ZrFeP (space group Pnma, No. 62) / r2SCAN+rVV10 / crystal density 6.83 g/cm³ / E_compound − E_competing phases 10 meV per atom / E_coh 5.86 eV atom⁻¹ / DOS at the Fermi level 0.41 per eV per atom
monoclinic YNbO4 / r2SCAN / formation energy from the elements -3.47 eV atom⁻¹
LiInTe2 (space group I-42d) / HSE06+D3 / formation energy from the elements -0.71 eV atom⁻¹
FeCo7 (space group Im-3m, No. 229) / r2SCAN / formation energy from the elements -0.05 eV atom⁻¹
Ba2V2O7 (space group P-1, No. 2) / a learned potential, on slabs that it relaxed and DFT didn't / average surface energy of the equilibrium crystal shape from slabs relaxed with a machine-learned potential rather than DFT 0.56 J/m² / fractional contribution of the dominant facet family to the Wulff surface area, using MLFF-relaxed rather than DFT-relaxed slabs 30 % / equilibrium crystal shape (ECS) flatness (slabs relaxed by ML potential, not DFT) 1.08 / Wulff shape elongation (MLIP-relaxed slabs, no DFT relaxation) 1.038 / sphericity Ψ of the Wulff construction from slabs optimized with a machine-learned interatomic potential and not with DFT 0.85
trigonal Ge2Sb2Te5 / vdW-DF-cx / volume 29.3 Å3/atom
SrAg5 (space group P6/mmm), (20-21) surface / r2SCAN / surface energy σ 0.83 J/m²
PtSbTe (space group P213) / PBEsol / magnetization M 0.00 μB/atom
alacranite (As8S9), (100) surface / r2SCAN+rVV10 / surface energy σ 0.16 J/m²
TiB (space group Pnma), (201) surface / r2SCAN / surface energy σ 3.28 J/m²
Sc2SiS (space group Cmcm, No. 63), neutral vacancy on the S sublattice / HSE06 / change in total cell magnetization due to one vacancy 0.00 μ_B
Cs3LaI6 (space group P42/m, No. 84) / PBEsol, at the ground state's structure / estimated energy of the trivalent cerium 5d state below the bottom of the conduction band 0.77 eV
MgHf2Ni9 (space group R-3m, No. 166) / r2SCAN / volume 12.3 Å3/atom
cubic SrSnO3 / r2SCAN / r2SCAN electronic dielectric constant 3.87
Tb2Sc3Si4 (space group P21/c, No. 14) / r2SCAN / volume 20.4 Å3/atom
Rb3AuSn4 (space group Pmmn, No. 59) / r2SCAN / theoretical energy band gap 0.78 eV
Sc3InS (space group Pnma), (101) surface / r2SCAN+rVV10 / surface energy σ 1.20 J/m²
Nb5Pt3O (space group P63/mcm, No. 193), (10-10) surface / r2SCAN / E_ads(F) from r2SCAN -2.462 eV
Ag3TaSe4 (space group P-43m, No. 215), neutral vacancy on the Ag sublattice, under silver-rich conditions / r2SCAN / formation enthalpy 0.88 eV
KAu2Cd3 (space group C2/m, No. 12) / r2SCAN / magnetization M 0.00 μB/atom
Li2SnSiS4 (space group I-42m) / derived from HSE06, and from the study of self-trapping (r2SCAN, with the carrier's self-interaction removed), with any spin-orbit correction / theoretical bandgap with any SOC correction, minus the depth of the hole polaron level 1.18 eV
Ca3EuO4 (space group R-3m, No. 166), (01-18) surface / r2SCAN+rVV10 / surface energy σ 0.87 J/m²
Sr8CrHf7N16 (space group C2/m, No. 12) / r2SCANh / crystal density 8.25 g/cm³ / E_compound − E_competing phases 94 meV per atom
ZnTi6N4 (space group Cmcm, No. 63) / revTPSS / magnetization M 0.00 μB/atom
RbBO2 (space group R-3c), (01-12) surface / r2SCAN / surface energy σ 0.27 J/m²
PrCu2Ge2 (space group I4/mmm, No. 139), (103) surface / r2SCAN / workfunction 3.99 eV
Nb3Mo (space group Fm-3m, No. 225), (110) surface / the study of adsorption in HSE06 (starting from r2SCAN's structures) / O adsorption energy (HSE06) -2.206 eV
corundum-type Ti2O3 (space group R-3c, No. 167) / r2SCAN / crystal density 4.63 g/cm³ / E_coh 6.74 eV atom⁻¹ / DOS at the Fermi level 0.215 per eV per atom; vs experiment: density = 4.6 g/cm³ (hexagonal, theoretical density), cohesive energy = 6.7 eV per atom (heat of atomization of crystalline solid)
MoSeS (space group P-3m1, No. 164) / HSE06 / theoretical energy band gap 1.24 eV; vs experiment: MoSeS (P3m1): optical gap = 1.78 eV (film, 1 layer, 0 K, photoluminescence of the neutral exciton)
Rb24Cd7SnI40 (space group I-4m2, No. 119) / HSEsol / formation energy from the elements -1.30 eV atom⁻¹
LiTa3O8 (space group C2/c) / r2SCAN / crystal density 8.18 g/cm³ / E_compound − E_competing phases -10 meV per atom / E_coh 7.02 eV atom⁻¹
Yb4Bi3 (space group I-43d, No. 220) / r2SCAN+rVV10 / theoretical energy band gap 0.00 eV